First-principles data

[HSEsol] SnB2TiS6 (R-3): computed energy band gap = 0.80 eV
[PET-MAD-S 1.6 (machine-learned potential)] Cu3BiS4 (#121): atomic volume = 20.2 Å³ per atom
[DFT-LDA] Sn4S6TeSe (#6) (remark: doubtful: it includes the strain energy of another functional's geometry): ΔH_mix relative to Sn2S3Se (Pmn21) and Sn2S3Te (Pmn21) = 1.189 meV per atom
[r2SCAN meta-GGA] Ga3AlAs3Bi (#160): atomic volume = 24.9 Å³ per atom
[r2SCAN meta-GGA] V2B3 (#63): atomic volume = 8.2 Å³ per atom; vs measured: volume 8.41 Å³/atom (diffraction)
[HSE06 hybrid DFT] NiWO4 (#2) (remark: not the ground state; without LO-TO splitting): highest-frequency Γ mode without LO–TO splitting = 915 cm^-1; vs measured: NiWO4 (monoclinic wolframite, P2/c): highest zone-centre phonon 892 cm⁻¹ (single crystal, 300 K, polarized Raman scattering)
[HSE06 hybrid DFT] Zn2NI (#194), 0.5 GPa: density of states N(E) averaged over approximately E_F ± 0.2 eV = 0.052 states/eV per atom
[r2SCAN meta-GGA] CaSb2SnO6 (R3): ΔH_f = -1.86 eV per atom
[HSE06 hybrid DFT] YSc3 (#194): computed energy band gap = 0.00 eV
[r2SCAN meta-GGA] KHO (P21): total (electronic + ionic) dielectric constant = 7.7
[HISS] SrCa2F6 (#162): computed smallest direct gap = 9.978 eV
[BLYP] Ba2TeH2 (#164), 8 GPa: total (electronic + ionic) dielectric constant = 9.4
[DFT-LDA] BAl3P3As (Pmm2): bulk elastic modulus = 98 GPa
[HSE06 hybrid DFT] TaZn2Al (#123): atomic volume = 15.1 Å³ per atom
[DFT (PBEsol)] SrZnB2O5 (C2): polycrystalline shear modulus in the Voigt-Reuss-Hill approximation = 28.70 GPa, VRH-averaged elastic modulus E = 74.90 GPa, ν_VRH = 0.305, longitudinal sound speed in the polycrystalline material = 5.056 km s⁻¹, isotropic aggregate V_S = 2.678 km s⁻¹
[HSE06 hybrid DFT] CsHSe (P-1): computed energy band gap = 3.70 eV